Calculated properties

Formula	Space group	Case	Functional	Remark	Result	experiment
ordered Hf0.5Zr0.5O2	No. 7	+1.5% [001] uniaxial strain	DFT-PBEsol	-	longest Hf bond length in the first coordination shell 2.241 Å; mean strain normal to the load axis -0.337 %	-
ordered In0.6Ga0.4Sb	No. 8	+1.2% [100] uniaxial strain	DFT-r2SCAN	-	mean atomic volume 32.8 Å³ per atom	-
Sr2TiSnO6	No. 123	-	DFT (LDA)	-	formation energy per atom -3.09 eV atom⁻¹	-
Mn3Co2NiSi6	No. 65	-	DFT-r2SCAN	doubtful	mean atomic volume 13.1 Å³ per atom	-
K2As2SnS6	No. 147	at the lattice parameters of Tl2As2SnS6	HSE06@PBE	-	calculated energy band gap 2.06 eV	unstrained K2As2SnS6 (P-3): band gap 1.89 eV (powder, diffuse reflectance)
tetragonal CsAuI3	I4/mmm	-1.2% biaxial strain in the (100) plane	MACE-MPA-0+D3(BJ) (machine-learned potential)	-	mean atomic volume 40.8 Å³ per atom	unstrained CsAuI3 (I4/mmm): volume 41.49 Å³/atom (297 K, diffraction)
Sr2NbRuO6	No. 12	-	DFT-PBEsol	-	DOS near E_F (about ±0.2 eV) 0.332 states/eV per atom; spin polarization near the Fermi level -76.13 %; highest spin magnetic moment among all atomic sites 0.577 μB	-
Hf2N2O	No. 15	(001) plane strained biaxially by -1%	SevenNet-0 (machine-learned potential)	-	mean atomic volume 12.5 Å³ per atom	-
Pb2AsTaO6	Amm2	-1% uniaxial strain along [001]	DFT-PBEsol	-	mean atomic volume 14.5 Å³ per atom	-
ZrPtS4	P2/m	-	DFT-r2SCAN	-	electron band mass 0.45 m0	-
zinc-blende aluminum phosphide	-	-	DFT-PBEsol	-	mean atomic volume 20.4 Å³ per atom	-
Co2NiIn	I4/mmm	-	DFT-PBEsol	-	net magnetic moment μ 0.75 μ_B/atom	-
ordered In0.5Ga0.5Sb	No. 156	at a pressure of 0.5 GPa	DFT-PBE	-	mean atomic volume 32.8 Å³ per atom	-
manganese phosphorus trisulfide	-	freestanding sheet, at the lattice parameters of MnPSe3	LDA (VWN)	-	highest spin magnetic moment among all atomic sites 3.901 μB	-
YSc2InN4	No. 139	sheared by +6.75% between the [110] and [001] axes	DFT-PBEsol	-	calculated energy band gap 0.44 eV	-
Ni3Sn2Bi2	No. 8	at a pressure of 3 GPa	DFT-PBEsol	-	a-axis length 12.31 Å; lattice constant b 4.074 Å; cell length c 5.326 Å; density 10.71 g/cm3; nearest-neighbor distance averaged over all atoms 2.597 Å; min. Bi–1NN distance 2.616 Å	-